[SevenNet-l3i5 (machine-learned potential)] ZrSiN2O (#9): volume = 15.7 Å^3/atom
[MACE-MPA-0 (machine-learned potential)] Th2N2BrCl (#11), (001) in-plane biaxial strain of +3%, no out-of-plane cell relaxation: E_strained − E_unstrained = 15.89 meV/atom, mean biaxial stress (tension positive) = 3.526 GPa
[PBEsol] WO3 (P4/nmm): volume = 13.9 Å^3/atom; vs experiment: volume = 13.83 Å³/atom (diffraction)
[PBE] cadmium metastannate (CdSnO3) (#155): me* = 0.15 m_0
[r²SCAN] ScNbPS2 (R3m): DOS near EF (about ±0.2 eV) = 0.434 states/eV per atom
[vdW-DF-cx] hafnium(IV) telluride (HfTe2) (#164) (remark: doubtful: it includes the strain energy of another functional's geometry): formation energy from the elements = -0.84 eV/atom
[LDA] MoVS3Se (#156), (0001) in-plane biaxial strain of -3.6%, no out-of-plane cell relaxation: DOS near EF (about ±0.2 eV) = 0.507 states/eV per atom, maximum local spin moment = 0.000 μB
[HSE06] Lu2InGaO6 (P-3m1): computed lowest direct band-gap energy E_dir = 2.919 eV
[WC] MnFe2Ni9 (#164), (0001) in-plane biaxial strain of +1.5%, no out-of-plane cell relaxation: net magnetization = 1.21 μB per atom
[CHGNet 0.3.0 (machine-learned potential)] ScBi2FeO6 (R3), +1% biaxial strain in the (0001) plane, other dimensions held: E_strained − E_unstrained = 2.135 meV/atom, mean biaxial stress (tension positive) = 2.533 GPa
[PBEsol] NaCoZr2F11 (#12), uniaxial [010] strain of -1%: first-shell F bond distance (max.) = 2.505 Å, average lateral strain = 0.160 %
[r²SCAN] WMo5 (#123), -2.4% strain along the [001] axis, no transverse cell relaxation: computed bandgap energy = 0.00 eV
[r²SCAN] WMoO6 (#123): volume = 13.7 Å^3/atom
[SevenNet-l3i5 (machine-learned potential)] HgMgSe2 (#156), ordered P3m1 structure with 12% unlike-atom pairs: volume = 29.0 Å^3/atom
[HSE06@PBE] KZnP (#194), +1% biaxial strain parallel to (0001): computed bandgap energy = 1.65 eV
[PBEsol] Mo2IrCo (#156), (0001) in-plane biaxial strain of +1%, no out-of-plane cell relaxation: DOS near EF (about ±0.2 eV) = 0.993 states/eV per atom, ⟨vF⟩ = 3.415 10⁵ m/s, spin polarisation in the vicinity of the Fermi level = -18.89 %, maximum local spin moment = 0.767 μB, E_strained − E_unstrained = 5.467 meV/atom, mean biaxial stress (tension positive) = 6.455 GPa